Computed values

Al8In7Zn8SbO32 (C2/m, monoclinic) / r²SCANh / average volume per atom 11.6 Å³ per atom
ZnCu6Ge (Pmm2, orthorhombic) / r²SCAN / average volume per atom 12.1 Å³ per atom
SbTe (P-3m1, trigonal) / rev-vdW-DF2 / average volume per atom 32.4 Å³ per atom
In2Ca3Cl8 (C2/m, monoclinic) / r²SCAN+rVV10 / average volume per atom 31.4 Å³ per atom
Ga5Bi3O12 (Ia-3d, cubic) / HSE / average volume per atom 12.3 Å³ per atom
pyrochlore Lu2Ti2O7 (Fd-3m) / r²SCAN+U / average volume per atom 11.4 Å³ per atom
Tl (Fm-3m, cubic) / r²SCAN / average volume per atom 29.8 Å³ per atom [experimental value: Tl (P63/mmc): volume 28.57 Å³/atom (297 K, diffraction)]
Bi3CuZr5 (P6_3/mcm, hexagonal) / r²SCAN / average volume per atom 21.9 Å³ per atom [experimental value: volume 22.81 Å³/atom (293 K, diffraction)]
AgPtTeO6 (C2/c) / r²SCAN / average volume per atom 12.6 Å³ per atom
K3TeF7 (P4/mbm, tetragonal) / r²SCAN+rVV10 / average volume per atom 17.0 Å³ per atom
Ga8Ir4Sc3 (Fm-3m, cubic) / r²SCAN / average volume per atom 15.7 Å³ per atom
PtCa (Cmcm, orthorhombic) / r²SCAN / average volume per atom 22.8 Å³ per atom
In3YS6 (I4_1/amd, tetragonal), without spin polarization / r²SCAN+rVV10 / average volume per atom 24.4 Å³ per atom
HfF (Fm-3m, cubic) / r²SCAN / average volume per atom 14.4 Å³ per atom
Ba2NbVO6 (I4/mmm) / HSE / average volume per atom 13.2 Å³ per atom
double perovskite MgCa2TeO6 / r²SCAN+rVV10 / average volume per atom 11.6 Å³ per atom
FePdSb6 (C2/m) / r²SCAN+rVV10 / average volume per atom 24.4 Å³ per atom
ZrPbO3 (Imm2, orthorhombic), without spin polarization / HSE / average volume per atom 14.6 Å³ per atom [experimental value: ZrPbO3 (Pbam): volume 14.27 Å³/atom (100 K, diffraction)]
Ga24IrNb7 (P4/mmm, tetragonal) / r²SCAN / average volume per atom 15.6 Å³ per atom
PbFCl-type SrBrF / HSE06+D3 / average volume per atom 21.1 Å³ per atom
Er3As2Te (P-3m1) / r²SCAN+rVV10 / average volume per atom 24.9 Å³ per atom
zinc-blende BeSe (F-43m, cubic) / r²SCAN / average volume per atom 17.2 Å³ per atom
Ga4Mg2Ca (I4/mmm, tetragonal) / r²SCAN / average volume per atom 20.0 Å³ per atom
IrSbS (Pca2_1, orthorhombic) / r²SCAN+rVV10 / average volume per atom 18.5 Å³ per atom [experimental value: volume 18.23 Å³/atom (diffraction)]
Sn5O10P2 (P-1, triclinic) / r²SCAN / average volume per atom 17.5 Å³ per atom
MoW12Sc7O48 (P1, triclinic) / r²SCAN / average volume per atom 18.3 Å³ per atom
VNiLiO4 (Imma, orthorhombic) / r²SCAN+U / average volume per atom 9.8 Å³ per atom
Ba8Sr8Ga16O41 (P1, triclinic), without spin polarization / r²SCAN / average volume per atom 15.3 Å³ per atom
Ta2LaSrO3N3 (Pc, monoclinic) / r²SCAN+rVV10 / average volume per atom 13.1 Å³ per atom
RuCa2Ge2 (C2/m, monoclinic) / r²SCAN / average volume per atom 21.7 Å³ per atom
GaNi2Lu2Ge3 (Immm, orthorhombic) / r²SCAN / average volume per atom 16.8 Å³ per atom
Bi2SbTe3 (P-3m1, trigonal) / r²SCAN+rVV10 / average volume per atom 34.2 Å³ per atom